Computed values

| formula | space group | system | theory | remark | result | measured |
|---|---|---|---|---|---|---|
| CaZn2Sb2 | P-3m1 | under 6 GPa pressure | DFT-PBEsol | - | lowest optical phonon frequency at Γ (imaginary shown as negative) 49.31 cm^-1 | - |
| wurtzite AlN | - | under 5 GPa pressure | HSE06@PBE | - | calculated direct gap E_g,dir 5.765 eV | AlN (wurtzite, P63mc) at ambient pressure: band gap 5.9 eV (300 K) |
| antifluorite Na2Se | - | - | DFT-PBEsol | - | Voigt–Reuss–Hill shear modulus 15.53 GPa; Young's modulus (Voigt–Reuss–Hill average) 38.71 GPa; elastic constant C11 46.30 GPa; elastic constant C12 15.05 GPa; elastic constant C44 15.46 GPa | - |
| altaite (PbTe) | - | - | PET-OMAD-S (machine-learned potential) | without LO-TO splitting | highest-frequency Γ mode without LO–TO splitting 43 cm^-1 | highest zone-centre phonon 31.69 cm⁻¹ (300 K, zone-centre TO phonon) |
| rutile-type IrO2 | - | - | DFT-PBEsol | - | unit cell dimension a 4.472 Å; c-axis length 3.154 Å; calculated density 11.81 g/cm³; average nearest-neighbour interatomic distance 1.953 Å; d_min(Ir–first shell) 1.953 Å; maximum distance from Ir to its first-shell neighbors 1.987 Å | a = 4.499, c = 3.153 Å (rutile, 300 K, synchrotron powder XRD), density 11.7 g/cm³ |
| ZrNbMoC2 | R3m | - | DFT-PBEsol | - | E_form -0.6 eV atom⁻¹ | - |
| MoAg | Pmma | - | PW91+SOC | - | near-Fermi-level density of states (DOS, window half-width ≈ 0.2 eV) 0.808 states/eV per atom; Fermi-surface average of v_F 3.844 10⁵ m/s | - |
| luzonite AlGa3As4 | - | - | PET-OMAD-S (machine-learned potential) | - | isotropic aggregate V_P 4.827 km/s; transverse elastic wave velocity in the polycrystal 2.756 km/s; elastic-constant Debye temperature T_D 321.6 K | - |